Simulation summary

1. Zn8Mg2Se2Te3S5 (Pm, no. 6): RS-DDH theoretical band-gap energy 2.2 eV
2. ZrHfSeO5 (Pm, no. 6): rev-vdW-DF2 theoretical band-gap energy 0.8 eV
3. EuI2 (Pnma), (001) surface, 8.2 Å film: HISS theoretical band-gap energy 3.2 eV
4. A15 AuNb3: N12-SX theoretical band-gap energy 0.0 eV; vs experiment: band gap = 0 eV (a metal, no gap)